Crystal; Space group; Case; Theory; Remark; Result; experiment
cubic CaO4Rh2; Fd-3m, cubic; -; GGA-PBE; -; me* 1.02 m_e; -
cubic cadmium sulfide; F-43m, cubic; at 2 GPa; LDA; -; me* 0.12 m_e; CdS (phase not stated) at ambient pressure: electron mass 0.21 m_e (weighted average over directions)
orthorhombic SiS2; Ibam; -1.5% uniaxial strain along [010]; PET-MAD-S 1.6+D3(BJ) (machine-learned potential); -; volume 24.6 A^3/atom; unstrained SiS2 (Ibam): volume 24.96 Å³/atom (diffraction)
wurtzite GeSi; P6_3mc, hexagonal; -; optB88-vdW; -; "VRH shear modulus G 56.48 GPa; VRH-averaged elastic modulus E 134.3 GPa; E − E(P-6m2) 15.00 meV per atom; isotropic Poisson ratio (VRH) 0.189; calculated Vickers hardness (empirical relation) 8.529 GPa"; -
ZnCuO2; P4/mmm; on the lattice of ZnCdO2; GGA-PBE; -; "electronic density of states at the Fermi level N(EF) 0.456 states/eV per atom; average band velocity magnitude at EF 3.976 10⁵ m/s; maximum spin magnetic moment on a single atom 0.000 Bohr magnetons"; -
hexagonal FeHfMn3Ti; P6_3/mmc, hexagonal; -; GGA-PBE; -; ΔHf -0.24 eV/atom; -
Ti2NbCN2; Amm2; +1% biaxial strain in the (100) plane; GGA-PBEsol; -; volume 10.1 A^3/atom; -
GaS (gallium(II) sulfide); -; freestanding sheet, -1.5% uniaxial strain in its plane, at right angles to a shortest lattice vector; GGA-PBEsol; -; "thickness between the outermost atoms 4.633 Å; distance from Ga to its farthest first-shell neighbor 2.434 Å; lateral strain ε_lat (in-plane) 0.416 %"; -
TaW4Mo3; Cmmm; -; r²SCAN; -; volume 16.1 A^3/atom; -
tetragonal N2TiZr; P4/mmm, tetragonal; +1% uniaxial strain along [001]; GGA-PBE; -; theoretical band gap 0.00 eV; -
monoclinic Co6CuRhTa4; Cm, monoclinic; -; GGA-PBEsol; -; net magnetization 0.18 μB per atom; -
LaAu3GeAl; P2/m; -; GGA-PBE; -; "density ρ 11.11 g/cc; average distance from each atom to its closest neighbor 2.802 Å; length of lattice vector a 5.495 Å; unit-cell edge length b 4.537 Å; lattice constant c 5.539 Å; conventional unit-cell parameter β 116.1 deg"; -
cubic InMo; Pm-3m, cubic; -; GGA-PBE; -; "length of lattice vector a 3.314 Å; density ρ 9.619 g/cc; average distance from each atom to its closest neighbor 2.870 Å"; -
rhombohedral S3SbTl3; R3m, rhombohedral; +4.5% shear strain between [0001] and [1-100]; GW (G0W0@PBEsol); -; theoretical direct band gap 1.678 eV; -
InGaBi2; R-3m; -; vdW-DF-cx; -; theoretical band gap 0.00 eV; -
monoclinic Br2Cl2CuGa; Cm, monoclinic; -; PET-MAD-S 1.6+D3(BJ) (machine-learned potential); -; volume 22.6 A^3/atom; -
cubic lead zirconate; Pm-3m, cubic; -; PBE+rVV10L; -; lowest optical-branch frequency at the BZ center (negative for an imaginary mode) -123.8 cm⁻¹; -
hexagonal Gd4Si5Zn3; P-6m2, hexagonal; -; PBE+U; -; ΔHf -0.62 eV/atom; -
beta-silicon tetrabromide; -; -; r2SCAN+D3(BJ); -; "shortest Br–X distance (X in the first shell) 2.192 Å; distance from Br to its farthest first-shell neighbor 2.196 Å"; -
rhombohedral C2MoZr; R-3m, rhombohedral; at 9 GPa; GGA-PBEsol; -; "electronic density of states near the Fermi level (within about 0.2 eV) 0.318 states/eV per atom; average band velocity magnitude at EF 5.080 10⁵ m/s"; -
orthorhombic GePt3Si; Cmcm, orthorhombic; -2% biaxial strain in the (001) plane; r²SCAN; -; volume 15.3 A^3/atom; -
Mg5ZnO6; Cmmm; at 4 GPa; SevenNet-0 (machine-learned potential); -; volume 9.5 A^3/atom; -
monoclinic Al3Ga2InN6; Cm, monoclinic; -; PBE0@PBE; -; theoretical direct band gap 3.792 eV; -
Ir6PbGe; P-6m2; -; optB88-vdW; doubtful: it includes the strain energy of another functional's geometry; ΔHf 0.38 eV/atom; -
trigonal PbSe2Zn; P3m1, trigonal; -; LDA; -; c44 -23.90 GPa; -
trigonal Al4S2SeTe; P3m1, trigonal; +1% biaxial strain in the (0001) plane; PBE+D3(BJ); -; "length of lattice vector a 3.762 Å; lattice constant c 16.05 Å; density ρ 3.197 g/cc; average distance from each atom to its closest neighbor 2.448 Å; shortest Al–X distance (X in the first shell) 2.373 Å; distance from Al to its farthest first-shell neighbor 2.602 Å"; -
monoclinic AuNiPd2Si4; Pm, monoclinic; -; MACE-MPA-0 (machine-learned potential); -; ΔHf -0.35 eV/atom; -
C54 titanium disilicide; -; +2% biaxial strain in the (001) plane, other dimensions held; GGA-PBEsol; -; electronic density of states near the Fermi level (within about 0.2 eV) 0.375 states/eV per atom; -
orthorhombic CoMnPdPt; Pmm2, orthorhombic; -; MACE-MPA-0 (machine-learned potential); not the ground state; volume 14.2 A^3/atom; -
tetragonal HfN2Ti; P4/mmm, tetragonal; at 4 GPa; GGA-PBE; -; "electronic density of states near the Fermi level (within about 0.2 eV) 0.408 states/eV per atom; average band velocity magnitude at EF 7.394 10⁵ m/s"; -
rock-salt chromium nitride; -; -; SCAN; not the ground state; "electronic density of states near the Fermi level (within about 0.2 eV) 0.184 states/eV per atom; average band velocity magnitude at EF 2.896 10⁵ m/s; spin polarization near EF 61.59 %; maximum spin magnetic moment on a single atom 2.812 Bohr magnetons"; ordered moment 2.4 μB (for Cr, in the orthorhombic phase below the Néel point, by neutron diffraction)
low quartz (silica); -; -; r²SCAN; -; E − E(P41212) -6.19 meV per atom; -